r²SCAN+rVV10 gives YSc2N3 (P-3m1) a magnetic moment of 0.00 Bohr magnetons per atom. r²SCAN+U gives spinel cobalt chromite (Fd-3m) a magnetic moment of 0.43 Bohr magnetons per atom. Experimentally, it has a saturation moment per atom of 0.01143 μB (normal cubic spinel, single crystal, magnetometry). revTPSS gives Fe5B2 (Cmmm) a magnetic moment of 1.52 Bohr magnetons per atom. r²SCAN gives Mg2Ge2SbP3 (C2) a magnetic moment of 0.00 Bohr magnetons per atom. r²SCAN+U gives Y3Al3V2O12 (Ia-3d) (remark: the magnetic order is undecided) a magnetic moment of 0.20 Bohr magnetons per atom. r²SCAN+rVV10 gives KAgSe (P4/nmm) a magnetic moment of 0.00 Bohr magnetons per atom. r²SCAN predicts that BaNi2Cu3 (Cmcm) has a magnetic moment of 0.00 Bohr magnetons per atom. r²SCAN gives RuIr3O8 (Immm) a magnetic moment of 0.04 Bohr magnetons per atom. r²SCAN gives SrI2 (Pnma) a magnetic moment of 0.00 Bohr magnetons per atom. r²SCAN gives rock-salt ScAs (Fm-3m) a magnetic moment of 0.00 Bohr magnetons per atom. r²SCAN predicts that ZrP2Se6 (R3) has a magnetic moment of 0.00 Bohr magnetons per atom. r²SCAN gives Na5IO6 (C2/m) a magnetic moment of 0.00 Bohr magnetons per atom.